Ba2ZnBi2 in Ibam, +1.5% (010) biaxial strain; PBEsol+D3(BJ); ΔE vs. the undeformed cell: 4.425 meV atom⁻¹; mean in-plane stress (negative in compression): 1.287 GPa
CuAu-type In0.5Ga0.5P, +2% equibiaxial strain in (001), other strain components zero; GW (G₀W₀@PBE); theoretical electronic band gap: 1.07 eV [lab value: unstrained In0.5Ga0.5P (alloy, F-43m): band gap 1.85 eV (direct)]
TaNbO5 in Pm, uniaxial [100] strain of -2.25%; GLLB-SC (remark: doubtful); electron band mass: 0.71 m_e
ordered GaP0.75As0.25 in Amm2; PBE (remark: doubtful); electron band mass: 0.17 m_e
In3Ga2AlP6 in P3m1; PET-MAD-S 1.6 (machine-learned potential); compression modulus: 72 GPa
ordered Ge0.3Si0.7 in Cm, uniaxial [010] strain of -1.6%; r²SCAN; theoretical electronic band gap: 0.45 eV [lab value: Ge0.3Si0.7 (alloy, amorphous): optical gap 1.55 eV (film, hydrogenated (a-Si1-xGex:H), glow discharge)]
PdPtAu2 in P-6m2; r²SCAN; enthalpy of formation: 0.00 eV per atom
MnZn4S5 in P3m1; PBE; cell length a: 3.867 Å; c: 31.75 Å; ρ_calc: 3.852 g/cm^3; average nearest-neighbor distance ⟨dNN⟩: 2.364 Å; d_min(S–first shell): 2.356 Å; maximum first-shell bond length around sulfur: 2.409 Å
Sn2Si3Ge5 in R3m; PBEsol (remark: doubtful: it includes the strain energy of another functional's geometry); enthalpy of formation: 0.09 eV per atom
ordered Ga0.5Al1.5O3 in R-3; r²SCAN; theoretical electronic band gap: 5.57 eV [lab value: Ga0.5Al1.5O3 (alloy, R-3c): band gap 7.88 eV (film, XPS energy-loss onset)]
TiCo2Cu in P3m1; PBEsol; atomic volume: 11.9 Å^3/atom
KYF4 (potassium yttrium tetrafluoride) in R-3m; PBEsol; compression modulus: 55 GPa